rhombohedral Rb2CaSe2O6 (R-3m)
functional: hybrid DFT (HSE06)
volume: 18.0 Å³ per atom

tetragonal PbPd8 (I4/mmm)
functional: DFT (r2SCAN)
volume: 15.7 Å³ per atom

tetragonal MoZnSr2O6
functional: r2SCAN+rVV10
volume: 12.3 Å³ per atom
observed: volume 12.46 Å³/atom (diffraction)

orthorhombic GaPdLa (Pnma)
functional: DFT (r2SCAN)
volume: 21.7 Å³ per atom

tetragonal AgBaSF (P4/nmm)
functional: DFT (r2SCAN)
volume: 21.1 Å³ per atom

In32BP31 (P-43m)
functional: r2SCANh
volume: 25.3 Å³ per atom

hexagonal Cu5Ca (P6/mmm)
functional: DFT (r2SCAN)
volume: 14.7 Å³ per atom

cubic AuMo24Si7 (Im-3)
functional: DFT (r2SCAN)
volume: 14.7 Å³ per atom

tetragonal WNbLiO6 (P-42_1m)
functional: DFT (r2SCAN)
volume: 11.3 Å³ per atom
observed: volume 11.29 Å³/atom (diffraction)

orthorhombic PtNbGe (Pnma)
functional: DFT-PBEsol
volume: 15.7 Å³ per atom

tetragonal Fe8MnZn3O16 (P-4m2)
functional: r2SCAN+U
volume: 10.8 Å³ per atom

ThNI (P4/nmm)
functional: r2SCAN+rVV10
volume: 26.1 Å³ per atom

triclinic Cr7Ba8TlF40 (P1)
functional: r2SCAN+U
volume: 14.2 Å³ per atom

orthorhombic Zn2BaO3 (Immm)
functional: hybrid DFT (HSE06)
volume: 13.3 Å³ per atom

orthorhombic tin selenide (Pnma)
functional: vdW-DF3-opt2
volume: 27.0 Å³ per atom
observed: SnSe (Fm-3m): volume 27.27 Å³/atom (diffraction)

cubic MoSi15C16 (I-43m)
functional: DFT (r2SCAN)
volume: 10.6 Å³ per atom